First-principles data

Formula	Space group	Case	Functional	Remark	Result	experiment
Nb3V	P4/mmm	-	GGA-PBEsol	-	bulk resistivity × MFP, basal plane 4.102 10⁻¹⁶ Ω m²; bulk resistivity × MFP, c direction 3.922 10⁻¹⁶ Ω m²	-
K2HgSnSe4	I-42m	+1.5% biaxial strain in the (001) plane	PET-MAD-S 1.6 (machine-learned potential)	-	mean atomic volume 29.8 Å³ per atom	unstrained K2HgSnSe4 (I-42m): volume 28.27 Å³/atom (diffraction)
Al5P2As2Sb	Imm2	-	HSE06 hybrid DFT	-	computed min. direct gap 1.288 eV	-
GaCl (gallium monochloride)	Cmcm	-0.8% strain applied along the [001] axis	r2SCAN+D3(BJ)	doubtful: it relaxed to a cell whose proportions differ from the given one's by over 8%; without LO-TO splitting	top zone-centre optical mode 339 cm-1	-
ordered Hg0.25Mg0.75Se	P-43m	-	optB86b-vdW	-	mean atomic volume 27.2 Å³ per atom	-
SnInTi4C2	P-6m2	-	AM05	-	N(E) within ~0.2 eV of EF 0.376 states/eV per atom	-
Cu3PS4	Pmn21	+0.8% biaxial strain in the (001) plane	HSE06 hybrid DFT	-	computed band gap 2.26 eV	-
CrC	Fm-3m	-0.8% biaxial strain in the (110) plane	HSE06 hybrid DFT	-	frequency of the lowest Γ-point optical mode (negative values denote imaginary frequencies) 394.2 cm-1	-